At the rVV10 level, Mo4S3Te5 (space group Cm) shows an atomic volume of 24 Å3/atom.

According to DFT (PBE), monoclinic hafnia (space group P2₁/c) (-1.5% uniaxial strain parallel to [010]) has a computed Eg (direct) of 4.136 eV. Measurements on unstrained HfO2 (monoclinic, P21/c) find a smallest direct gap of 5.61 eV (powder, 300 K, diffuse reflectance).

According to r2SCAN meta-GGA, Ba₃CoRuO₆ (space group C2/c) has a magnetic moment of 0.5 μB/atom.

At the vdW-DF-C09 level, marcasite-type ruthenium diantimonide ((001) in-plane biaxial strain of +2.4%, no out-of-plane cell relaxation) shows a lowest zone-center optical phonon frequency (negative if imaginary) of 85.90 cm-1.